| Compound | Space group | Case | Functional | Calculated bandgap energy [eV] | experiment |
|---|---|---|---|---|---|
| ZrMn2 | I4/mmm | on the lattice of VMn2 | GGA-PBEsol | 0.0 | - |
| Li5InO4 | C2/m | - | HSE06 | 3.3 | - |
| Hf3TiC2N2 | Cmmm | - | HSE06 | 0.0 | - |
| B3 magnesium selenide | - | (001) plane strained biaxially by +1.6%, remaining dimensions unchanged | DD-r2SCANH | 4.3 | unstrained MgSe (zinc blende, F-43m): band gap 4.05 eV (300 K) |
| HgPb2Cl4 | C2/m | - | HSE06 | 3.0 | - |
| TiW2Pt2Al3 | P4mm | - | HISS+SOC | 0.0 | - |
| Ba2PbSrO4 | P4/mmm | - | HSE06 | 2.4 | - |
| Na2Li2SrP2 | R-3m | - | HSE06 | 1.8 | - |
| monoclinic zirconium dioxide | P2_1/c | uniaxial strain ∥ [010]: -3.6% | evGW0@r2SCAN | 5.8 | unstrained ZrO2 (P21/c): band gap 5.3 eV |
| RhCu5 | R32 | - | HSE12s+SOC | 0.0 | - |
| InGe2SbSe5 | P3m1 | - | HSE03 | 0.0 | - |
| GaPbIO6 | P312 | - | GW (G0W0@r2SCAN) | 4.1 | - |
| KInS | Pnma | - | vdW-DF-cx | 0.0 | - |
| perovskite YGaO3 | - | - | HSE06 | 5.8 | - |
| zinc thiogallate (ZnGa2S4) | C2/m | - | r2SCAN+rVV10 | 1.5 | - |
| MgGa2SeSTe2 | P1 | - | PBEsol+D3(BJ) | 1.5 | - |
| LiIrBi2O6 | R3 | -3.6% biaxial strain in the (11-20) plane | GGA-PBEsol | 0.0 | - |
| LaPtIrGe2 | I-4m2 | - | r²SCAN | 0.0 | - |
| scheelite lutetium niobate | - | - | HSE06 | 5.4 | - |
| Nb5C2N3 | P-6m2 | - | HSE06 | 0.0 | - |
| LiH2N | P-421m | - | HSEsol | 5.1 | - |
| KLiO | P4/nmm | - | mBJ | 5.6 | - |
| calcium orthostannate (Ca2SnO4) | P2_1/m | under an applied pressure of 4 GPa | r²SCAN | 3.2 | Ca2SnO4 (Pbam) at ambient pressure: band gap 5.05 eV |
| HfIr2Ga | I4/mmm | (001) biaxial strain, ε = -2.4% | HSE03+SOC | 0.0 | - |